NaH3Se2O6 (sodium trihydrogen selenite) [P2_1/c, no. 14]
functional: optB88-vdW
volume: 11.8 Å³/atom

orthorhombic barium iodide [Pnma, no. 62]
functional: HSE
volume: 43.5 Å³/atom
observed: volume 42.18 Å³/atom (diffraction)

L12-ordered Mn3Ir
functional: PBE0
volume: 14.9 Å³/atom

NbBr5 (niobium pentabromide) [P-1, no. 2]
functional: GGA-PBE
volume: 40.9 Å³/atom
observed: volume 30.28 Å³/atom (215 K, diffraction)

BiCdO2Cl [P2_1/m, no. 11]
functional: revTPSS
volume: 19.0 Å³/atom
observed: volume 18.65 Å³/atom (293 K, diffraction)

TiBr4 [Pa-3]
functional: rev-vdW-DF2
volume: 34.5 Å³/atom
observed: volume 35.67 Å³/atom (diffraction)

alpha-germanium telluride
functional: r2SCAN+rVV10
volume: 27.2 Å³/atom
observed: GeTe (Fm-3m): volume 27.16 Å³/atom (diffraction)

Ba5In4Te4S7 [Imm2]
functional: vdW-DF3-opt2
volume: 31.3 Å³/atom
observed: volume 31.43 Å³/atom (293 K, diffraction)

Fe2(SeO3)3 [P63/m]
functional: vdW-DF2
volume: 15.4 Å³/atom
observed: volume 14.04 Å³/atom (293 K, diffraction)

V5Ge3 [I4/mcm, no. 140]
functional: optB86b-vdW
volume: 13.6 Å³/atom
observed: V5Ge3 (P63/mcm): volume 14.23 Å³/atom (diffraction)

Zn2MoO4(TeO3) [P2_1, no. 4]
functional: PBE+U
volume: 15.1 Å³/atom
observed: volume 14.14 Å³/atom (293 K, diffraction)

Sn2Ta2O7 [Fd-3m]
functional: BLYP
volume: 14.4 Å³/atom
observed: volume 13.04 Å³/atom (diffraction)